formula  space group  functional  result  lab value
monoclinic Gd2B5  P21/c  DFT-r2SCAN  volume 12.8 Å³/atom  volume = 12.79 Å³/atom (diffraction)
orthorhombic Ga7Fe5La  Imm2  DFT-r2SCAN  mean Bader basin volume (La) 20.2 Å³; mean Bader basin volume (Fe) 13.2 Å³; mean Bader basin volume (Ga) 16.0 Å³  -
orthorhombic RuRb2O4  Pnma  DFT-r2SCAN  net moment 0.00 μB/atom  -
cubic Pb4Na15  I-43d  DFT-r2SCAN  shear modulus 8.1 GPa; Young's modulus 20.6 GPa; Poisson ratio 0.27; density 3.39 g/cm³; hydrostatic bulk modulus 14.6 GPa; universal anisotropy index 0.67  -
hexagonal AlBa3N3  P63/m  DFT-r2SCAN  hole mass (in the ab plane) 19 m_e; hole mass (along c) 0.61 m_e  -
orthorhombic Dy3S2Cl5  Pnma  DFT-r2SCAN  mean Bader charge (Dy) 2.08 e; mean Bader charge (S) -1.25 e; mean Bader charge (Cl) -0.75 e  -
Sc2Pd8As  P4/mmm  DFT-r2SCAN  unscreened plasma energy of free electrons 3.26 eV; least unscreened plasma energy over polarisations 2.28 eV; sunlight absorbed by an opaque piece 44 %; daylight through a 10 nm film 15 %; width of hyperbolic range 0.00 eV; mean interband ε2 from 800 to 2500 nm 24  -
Li2ScO2F  Pmmn  DFT-r2SCAN  mean Bader charge (Li) 0.91 e; mean Bader charge (Sc) 2.04 e; mean Bader charge (O) -1.46 e; mean Bader charge (F) -0.93 e  -
Sr2PdCuN  P4/mmm  DFT-r2SCAN  quadrupole coupling size (Cu) 48.4 MHz; highest NQR line (Cu) 24.2 MHz; field gradient Vzz (N) 3.55 ×10²¹ V/m²; field gradient's asymmetry (N) 0.00; quadrupole coupling size (N) 1.75 MHz; highest NQR line (N) 1.32 MHz  -
tetragonal Bi2CdAm  I4/mmm  r²SCAN+rVV10  energy of formation -0.51 eV/atom  -
Ba5Ga4Se10  Fmm2  r²SCAN+rVV10  mean Bader charge (Ba) 1.47 e; mean Bader charge (Ga) 0.90 e; mean Bader charge (Se) -1.10 e  -
Al3Si2O7(OH)3  P-1  DFT-r2SCAN  shear modulus 92.6 GPa; Young's modulus 227 GPa; Poisson ratio 0.23; density 3.23 g/cm³; hydrostatic bulk modulus 135 GPa; universal anisotropy index 0.38  Al3Si2O7(OH)3 (phase pi): density = 3.23 g/cm³